Simulation summary

When RbCuVN2 [No. 115] is calculated with DFT (PBEsol), the volume is 15.8 Å³/atom.

When SiC [P3m1] (+2% uniaxial strain along [0001]) is calculated with GW (G₀W₀@PBE), the theoretical band gap is 2.50 eV. In the lab, unstrained SiC (4H polytype, P63mc) shows a band gap of 3.26 eV.

We ran DFT (PBEsol) on In2Ga5AlN8 [No. 8] and found that its shortest distance from N to its first shell of neighbours is 1.882 Å and its longest distance from N to its first shell of neighbours is 2.159 Å.

When Ga2Al3Sb4As [No. 160] is calculated with DFT (PBEsol) (remark: doubtful: the gap is so narrow that the bands may be crossed or inverted), the theoretical smallest direct gap is 0.035 eV.